DFT results

Measurements on unstrained LiO (P63/mmc) find an optical gap of 3.0 eV (powder, 295 K, UV/Vis diffuse reflectance). We ran SCAN on hexagonal LiO (space group P63/mmc) (-4.5% biaxial strain in the (10-10) plane) and found that its calculated bandgap energy is 3.26 eV.
We ran vdW-DF3-opt2 on tetragonal TiMo2Cu (space group No. 99) and found that its calculated bandgap energy is 0.00 eV.
We ran r²SCAN on monoclinic Sb2RuFeO6 (space group No. 8) and found that its calculated bandgap energy is 0.00 eV.
When K2PbMo2O8 (space group R-3m) is calculated with GGA-PBEsol, the calculated bandgap energy is 3.27 eV.